CaTiO3 (calcium titanium oxide) in P4mm, tetragonal
functional: PBE
E_form: -3.12 eV per atom
expt.: CaTiO3 (orthorhombic perovskite, Pnma): formation enthalpy = -3.4423 eV/atom (298 K)

WSSe, sheet
functional: PBEsol
E_form: -0.47 eV per atom

gadolinium chromium germanide GdCr2Ge2 in I4/mmm, tetragonal
functional: PET-OMat-S (machine-learned potential)
remark: without LO-TO splitting
maximum zone-center phonon frequency (no LO-TO splitting): 291 cm-1

gold antimonide AuSb3 in P4/mmm, tetragonal
functional: PBE
calculated electronic band gap: 0.00 eV

MoS2 (molybdenum disulphide), 2D sheet, +0.5% uniaxial strain along the shortest lattice vector
functional: PBE0@PBE
calculated electronic band gap: 2.81 eV

barium strontium zirconium oxide BaSrZr2O6 in P4/mmm, tetragonal, (001) in-plane biaxial strain of -4.5%
functional: SevenNet-0 (machine-learned potential)
average volume per atom: 14.2 Å^3/atom

CoNiCu intermetallic in Imm2, orthorhombic
functional: PBEsol
a-axis length: 2.459 Å
unit-cell parameter b: 3.520 Å
lattice parameter c: 7.412 Å
volumetric mass density: 9.378 g/cm³
⟨dNN⟩: 2.450 Å
d_min(Cu–first shell): 2.449 Å

33R-silicon carbide
functional: HSE06
calculated direct band gap: 4.164 eV
expt.: SiC (3C, F-43m): smallest direct gap = 5.8 eV (X5v-X1c critical point transition, assigned with band calculation, reflectivity)

ytterbium tin titanium oxide Yb2SnTiO6 in P4/mmm, tetragonal
functional: MACE-MPA-0 (machine-learned potential)
average volume per atom: 12.2 Å^3/atom

vanadium nickel silicide VNi3Si8 in Cmmm, orthorhombic
functional: rev-vdW-DF2
electronic density of states near the Fermi level (within about 0.4 eV): 0.438 states/eV per atom

LaYO3 in P3m1, at 5 GPa
functional: PBE
calculated direct band gap: 4.460 eV

beta-NaS in P63/mmc, +0.5% biaxial strain in the (0001) plane
functional: PBE
average volume per atom: 23.1 Å^3/atom
expt.: unstrained NaS (R-3m): volume = 26.23 Å³/atom (diffraction)

TiIrO4 in Cmmm, +1% uniaxial strain along [001]
functional: PBEsol
average volume per atom: 10.5 Å^3/atom

GaB5N5P in P3m1
functional: PBE
electronic density of states near the Fermi level (within about 0.4 eV): 0.029 states/eV per atom

kesterite Cu2ZnGeTe4, (001) in-plane biaxial strain of -1.6%
functional: r2SCAN
total energy per atom referenced to zero strain: 3.381 meV atom⁻¹
average in-plane stress (tensile positive): -1.259 GPa

barium iron tin telluride BaFeSnTe4 in I-4, tetragonal
functional: PBEsol
magnetization M: 0.57 μB per atom

CoAgCu2 intermetallic in C2/m, monoclinic, (001) in-plane biaxial strain of +3%
functional: MACE-MPA-0 (machine-learned potential)
total energy per atom referenced to zero strain: 11.09 meV atom⁻¹
average in-plane stress (tensile positive): 4.090 GPa

Mg2CdZnO4 in Cm
functional: PBEsol+D3(BJ)
average volume per atom: 12.7 Å^3/atom

mercury gallium oxide HgGaO2 in Cmmm, orthorhombic
functional: vdW-DF-cx
E_form: -1.19 eV per atom

cobalt nickel germanide CoNi2Ge6 in Immm, orthorhombic
functional: vdW-DF-cx
remark: doubtful: it includes the strain energy of another functional's geometry
E_form: -0.14 eV per atom

Ge1 Nb2 Si2 Zr1 in Cmmm, orthorhombic, 15 GPa
functional: PBE
average volume per atom: 15.5 Å^3/atom

PtPdSi2 in Pmn21, +2% uniaxial strain along [010]
functional: PBE
distance from silicon to the furthest atom in its first coordination sphere: 2.878 Å
mean lateral strain ε_lat: -0.619 %

Br1 Mo1 Te4 in P-1, triclinic
functional: PBE+D3(BJ)
average volume per atom: 29.0 Å^3/atom

Pt2Mo-type VNi2 in Immm, orthorhombic, (010) in-plane biaxial strain of +1.5%
functional: PBEsol
average volume per atom: 11.1 Å^3/atom
expt.: unstrained VNi2 (Immm): volume = 11.57 Å³/atom (diffraction)

sodium cobalt nickel oxide Na3CoNi4O8 in C2/m, monoclinic
functional: PBE+U
a-axis length: 10.39 Å
unit-cell parameter b: 5.995 Å
lattice parameter c: 6.078 Å
angle between the a and c axes of the conventional cell: 123.6 degrees

LiTaO3 (lithium tantalate) in C2/c, monoclinic, (100) in-plane biaxial strain of -1%
functional: PBE
average volume per atom: 12.2 Å^3/atom
expt.: unstrained LiTaO3 (R3c): volume = 10.57 Å³/atom (293 K, diffraction)

magnesium zinc fluoride MgZnF4 in I41/amd, tetragonal
functional: PBE
volumetric mass density: 4.306 g/cm³
⟨dNN⟩: 2.172 Å
a-axis length: 5.037 Å
lattice parameter c: 10.07 Å
mean distance d_avg of the 8 nearest atoms from the Mg site: 2.168 Å

Ga1 In1 Se2 Te1 in R3m, rhombohedral
functional: PBE+D3(BJ)
E_form: -0.36 eV per atom

Cd2 S1 Se1 in P-4m2, tetragonal, +4.5% biaxial strain parallel to (001), zero out-of-plane strain
functional: PBE0@PBE
calculated direct band gap: 2.079 eV

Ag2Cu2Al intermetallic in R3m, rhombohedral, (0001) in-plane biaxial strain of +0.8%
functional: PBEsol
strain perpendicular to the (0001) plane: -0.644 %

rutile SnO2 in P42/mnm
functional: LDA
G_Hill: 91.93 GPa
aggregate Young's modulus Y (VRH): 241.1 GPa
elastic stiffness constant C11: 251.4 GPa
elastic stiffness constant C12: 184.5 GPa
elastic stiffness constant C13: 160.8 GPa
expt.: shear modulus = 98 GPa (polycrystal, ultrasonic), Young's modulus = 263 GPa (298 K), C11 = 261.7 GPa (single crystal), C12 = 177.2 GPa (cassiterite (rutile structure), 298 K), C13 = 156 GPa (single crystal, ultrasonic pulse superposition)

Sr2TiPbO6 in P4/mmm
functional: PBEsol
calculated electronic band gap: 0.34 eV